Computed values

Within rev-vdW-DF2, Ge4SSe2Te (Pm) is found to have a volume of 24.1 Å³/atom.

Within TPSS, fcc Mo (remark: doubtful: the cell is unstable against strain in DFT) is found to have an elastic constant C11 of 120.7 GPa, an elastic constant C12 of 318.9 GPa and an elastic constant C44 of -2.77 GPa.

GeBi3SbTe7 (P3m1) was studied in rVV10, where its hole mass (harmonic mean over directions) equals 0.085 m_e.

InGaAsSb (Pmm2) was studied in PBE, where its formation energy equals -0.19 eV/atom.

Within PBE, a free-standing 2D crystal of MoSSe (isotropic in-plane strain of +2%) (remark: doubtful) is found to have an ionization energy of 5.89 eV.

MgIn2HfO6 (P-3m1) was studied in HSE03, where its calculated smallest direct gap equals 2.663 eV.

GeSb2S4 (I-4m2) was studied in PET-MAD-S 1.6 (machine-learned potential) (remark: doubtful: it includes the strain energy of another functional's geometry), where its energy relative to the R3m structure equals 55.27 meV/atom.

Within PBE, Al6N5P (P3m1) (remark: doubtful: it includes the strain energy of another functional's geometry) is found to have a formation energy of -1.13 eV/atom.

FeCoNi (I4mm) was studied in EAM (force field), where its volume equals 11.3 Å³/atom.

Al7As6Sb (I-4m2) was studied in LDA, where its calculated smallest direct gap equals 1.238 eV.

Within SevenNet-l3i5 (machine-learned potential), PtAgCuAl (Pmmm) (+1.6% axial strain along [010] at fixed cross-section) is found to have an energy relative to the unstrained cell of 2.454 meV/atom and a uniaxial stress, positive in tension of 3.284 GPa.

BaSrHfTiO6 (F-43m) (at 5 GPa) was studied in HSE06, where its calculated band gap equals 4.10 eV.

Mg2Zn2SeTe3 (Pmm2) was studied in PBE, where its volume equals 30.2 Å³/atom.

Co3NiSi8 (R-3m) (-1% (0001) biaxial strain) was studied in LDA, where its volume equals 12.1 Å³/atom.

Within PET-OMat-S (machine-learned potential), Ga4PAs3 (I-42m) is found to have a formation energy of -0.35 eV/atom.

In the lab, InP (F-43m) shows a volume of 25.03 Å³/atom (diffraction). Within GFN1-xTB (tight binding), wurtzite InP (P63mc) is found to have a volume of 26.7 Å³/atom.

NbW3S8 (Imm2) was studied in r²SCAN+D3(BJ), where its lattice constant a equals 3.210 Å, its lattice constant b equals 24.46 Å, its lattice constant c equals 5.567 Å, its density equals 6.843 g/cm³, its mean distance to the nearest neighbour equals 2.411 Å and its shortest distance from S to its first shell of neighbours equals 2.399 Å.

Nb2Se5 (Pbam) (at 2 GPa) was studied in LDA, where its density of states within about 0.4 eV of the Fermi level equals 0.285 states/eV per atom.

KBiO2 (R-3m) was studied in PBEsol, where its formation energy equals -1.33 eV/atom.

Within HSE06@PBE, Ge2SbS2I3 (Cmcm) is found to have a calculated smallest direct gap of 1.361 eV.

Within r2SCAN, a free-standing 2D crystal of CrOCl is found to have a net magnetic moment of 1.00 μB/atom.

In the lab, LiAlH4 (monoclinic, P21/c) shows a density of 0.92 g/cm³ (298 K). beta-LiAlH4 was studied in PBEsol, where its density equals 1.243 g/cm³, its mean distance to the nearest neighbour equals 1.717 Å, its lattice constant a equals 4.518 Å, its lattice constant c equals 9.940 Å and its mean distance from the Li site to its 8 nearest neighbours equals 2.068 Å.

Within PBE, Fe3Co2Pd (P4/mmm) (fixed Fe3Co2Ni cell) is found to have a density of states within about 0.2 eV of the Fermi level of 0.986 states/eV per atom, a spin polarisation near the Fermi level of -70.33 % and a largest spin moment on one atom of 2.799 μB.

Pb2Ge2Se3Te3 (Cm) (-1.5% (001) biaxial strain) was studied in rVV10, where its volume equals 29.4 Å³/atom.